Cu₂ZnSnS₂Se₂ (Fmm2)
functional: HSE06 hybrid DFT
average volume per atom: 22 Å^3/atom

MgInGaSiO₆ (R3)
functional: AM05
mh* (harmonic average over directions): 1.766 m₀

Mg₅Zn (Pmma)
functional: r2SCAN meta-GGA
formation energy: 0.0 eV atom⁻¹

SrCa₅Te₆ (C2/m)
functional: DFT (PBEsol)
formation energy: -1.7 eV atom⁻¹

C15 ScIr₂, at the lattice parameters of UIr₂
functional: HSE06 hybrid DFT
theoretical band gap: 0.0 eV
experiment: unstrained ScIr2 (Fd-3m): band gap 0 eV (a metal, no gap)

MgAg₂SnS₄ (P4̄2m)
functional: OFR2
average volume per atom: 23 Å^3/atom

SrPdIrAl₅ (Imm2)
functional: PET-OMat-S (machine-learned potential)
remark: without LO-TO splitting
highest-frequency Γ mode without LO–TO splitting: 429 cm-1

NbCoGe (Pnma), +2.25% [001] uniaxial strain
functional: r2SCAN meta-GGA
maximum distance from Co to its first-shell neighbors: 2.996 Å
average strain perpendicular to the loading direction: -0.704 %